First-principles data

Formula, Symmetry, Case, Functional, Formation energy [eV per atom], measured
LiCd₄TeSe₃, "R3m, no. 160", no spin, r2SCAN+rVV10, -0.60, -
YMoO₃, "R3̄, no. 148", -, r2SCAN+U, -2.89, -
LuTi₇N₈, "Fm3̄m, no. 225", -, DFT (r2SCAN), -1.90, -
Ba8Pt5, Amm2, -, r2SCAN+rVV10, -0.70, -
Y₅BeS₄, "I4/m, no. 87", -, DFT (r2SCAN), -1.85, -
NaTlBi₄, "Cmcm, no. 63", -, r2SCAN+rVV10, -0.09, -
Eu₂IrH₄, "I4/mmm, no. 139", -, DFT (r2SCAN), -0.68, -
MoAg₈Ge₇Si₈P₂₄, "Cm, no. 8", -, DFT (r2SCAN), -0.07, -
La2AlGe2, Immm, -, DFT (r2SCAN), -0.79, -
Tb2Pd5Ge2, C2/m, -, DFT (r2SCAN), -0.82, -
Ti₁₈C₁₅N, "C2/m, no. 12", -, DFT (r2SCAN), -1.06, -
LaAg₄Cd₈, "I4/mmm, no. 139", -, r2SCAN+rVV10, -0.18, -
Ti₅Se, "C2/m, no. 12", -, DFT (r2SCAN), -0.29, -
YCo₂GaC, "Cmcm, no. 63", -, DFT (r2SCAN), -0.35, -
Ag₁₆Hg₇TiSi₈O₃₂, "P1, no. 1", -, DFT (r2SCAN), -1.36, -
Mn₅Rh, "Cmmm, no. 65", -, DFT (r2SCAN), -0.20, -
Cs₂ZnBr₄ (cesium tetrabromozincate), "Pnma, no. 62", -, r2SCAN+rVV10, -1.68, -
Y₂CSe, "R3̄m, no. 166", -, hybrid DFT (HSE06), -1.34, -
Ba₃Sn₄Bi, "Cmcm, no. 63", -, r2SCAN+rVV10, -0.77, -
V8Ru, I4/mmm, -, DFT (r2SCAN), -0.17, -
Ca₃MgSn₃, "C2/m, no. 12", -, r2SCAN+rVV10, -0.69, -
full-Heusler Ni₂MnAl, -, -, r2SCAN+rVV10, -0.50, "Ni2MnAl (alloy, Pm-3m): formation enthalpy -128 kJ/mol (high-temperature direct reaction calorimetry)"
Ti₃CrCo₂, "P3̄m1, no. 164", -, DFT (r2SCAN), -0.20, -
TlGeF₅, "C2/c, no. 15", -, DFT (r2SCAN), -2.51, -